Within HSE06, Hg$_{3}$Mg$_{3}$Se$_{4}$Te$_{2}$ (P3m1, trigonal) (at 2 GPa) is found to have a calculated lowest direct band-gap energy E$_{dir}$ of 0.425 eV.

Within PBEsol, AgNaAl2Te4 (I-4) is found to have a calculated lowest direct band-gap energy E$_{dir}$ of 1.441 eV.

Within PBEsol, Sr2TaNO3 (Immm) (at 2 GPa) is found to have a calculated lowest direct band-gap energy E$_{dir}$ of 0.543 eV.

Bi$_{2}$Cu$_{2}$O$_{2}$SSe (P4mm, tetragonal) was studied in SCAN0, where its calculated lowest direct band-gap energy E$_{dir}$ equals 2.262 eV. Experiment gives BiCuOS0.5Se0.5 (alloy, P4/nmm) a band gap of 0.89 eV (infrared diffuse reflectance).

C$_{3}$H$_{6}$S (P2$_{1}$/c, monoclinic) (at 1.5 GPa) was studied in HSE06+D3(BJ), where its calculated lowest direct band-gap energy E$_{dir}$ equals 2.926 eV and its hole eff. mass (directional harmonic avg.) equals 2.426 m₀.

C2H6N10O2 (P-1) was studied in HSE06+D3, where its calculated lowest direct band-gap energy E$_{dir}$ equals 4.743 eV.

Within HSE06, LiCd2InSe4 (I-42m) is found to have a calculated lowest direct band-gap energy E$_{dir}$ of 2.099 eV and a hole eff. mass (directional harmonic avg.) of 0.384 m₀.

Ca$_{2}$SiSe$_{4}$ (Cmmm, orthorhombic) was studied in evGW@r²SCAN, where its calculated lowest direct band-gap energy E$_{dir}$ equals 1.526 eV and its median photon energy of the optical transitions equals 6.935 eV.